Simulation summary

With HSE, we obtain for potassium cobalt oxide (KCoO2) in P4/nmm ((001) in-plane biaxial strain of +2%, no out-of-plane cell relaxation) (remark: not the ground state) a maximum site-projected spin moment of 2.919 μB, a strain energy of 7.629 meV/atom and a direction-averaged in-plane stress σip (positive for tension) of 4.037 GPa.

Calculations on FeNO2F6 in Cmmm (under 6 GPa pressure) with MS1 yield a maximum site-projected spin moment of 2.293 μB.

With LDA, we obtain for sodium manganese tin sulfide (Na2MnSnS4) in I-4 ((001) biaxial strain, ε = +2%) a maximum site-projected spin moment of 4.064 μB.

With r2SCAN+rVV10, we obtain for ScSbNi2O6 in R3 (remark: not the ground state) a maximum site-projected spin moment of 1.678 μB. When it is measured, the ordered moment is 1.87 μB (trigonal corundum-related Ni3TeO6 type, for Ni, 1.7 K, neutron powder diffraction).

With mBJ, we obtain for barium lanthanum ruthenium oxide (Ba2LaRuO6) in R-3 (remark: not the ground state) a maximum site-projected spin moment of 2.114 μB. As measured, Ba2LaRuO6 (P-1) has an ordered moment of 1.96 μB (powder, for Ru, neutron diffraction).

Calculations on cobalt metaphosphate in P-31m (with the lattice vectors of CoAs2O6) with EV93 yield a maximum site-projected spin moment of 2.704 μB.

With PBEsol+SOC, we obtain for strontium chromium tantalum oxide (Sr2CrTaO6) in I4/m (remark: not the ground state) a maximum site-projected spin moment of 2.660 μB and a maximum absolute site-resolved orbital moment m_orb of 0.047 μB.

Calculations on barium gadolinium tantalate in Fm-3m with DD-r2SCANH yield a maximum site-projected spin moment of 6.929 μB.

Calculations on silver manganese aluminum telluride (AgMnAlTe3) in Cm with PBEsol+U (remark: not the ground state) yield a maximum site-projected spin moment of 4.540 μB.

With GGA-PBEsol, we obtain for copper tin fluoride (CuSnF6) in P-1 (-1.5% [010] uniaxial strain) a maximum site-projected spin moment of 0.753 μB, a strain energy of 0.225 meV/atom and a stress along the uniaxial loading direction (positive for tension) of -0.355 GPa.

Calculations on cobalt orthovanadate in P-1 with OFR2 yield a maximum site-projected spin moment of 2.594 μB.

With HSE, we obtain for NiSiO3 in R-3 (-2.25% uniaxial strain along [0001]) a maximum site-projected spin moment of 1.735 μB, a strain energy of 4.924 meV/atom and a stress along the uniaxial loading direction (positive for tension) of -8.041 GPa.

With HSE, we obtain for Fr2MoOI5 in I4mm (remark: not the ground state) a maximum site-projected spin moment of 0.474 μB.

With HSE12, we obtain for 1T-vanadium disulfide in P-3m1 (+2.25% shear, axes [11-20] and [0001]) a maximum site-projected spin moment of 1.185 μB.

Calculations on gadolinium oxyfluoride in P4/nmm with LDA yield a maximum site-projected spin moment of 6.890 μB.

With AM05+U, we obtain for CrSbF6 in R-3 a maximum site-projected spin moment of 2.910 μB.